## SrGaTaO<sub>5</sub> [C2/c]
HSE06 results
calculated E<sub>g</sub> (direct): 5.31 eV

## GdBi<sub>2</sub>O<sub>4</sub>Br [P4/mmm]
r2SCAN+rVV10 results
V/N: 17 Å^3/atom
experimental value: volume 17.40 Å³/atom (diffraction)

## Na<sub>2</sub>BaCdBi<sub>2</sub> [Pmc2<sub>1</sub>]
r2SCAN+rVV10 results
total magnetic moment per atom: 0.0 μ_B/atom

## RbTiCl3 [Pm-3m]
r2SCAN+U+rVV10 results
theoretical density: 3.06 g cm⁻³
energy relative to competing phases: -34 meV per atom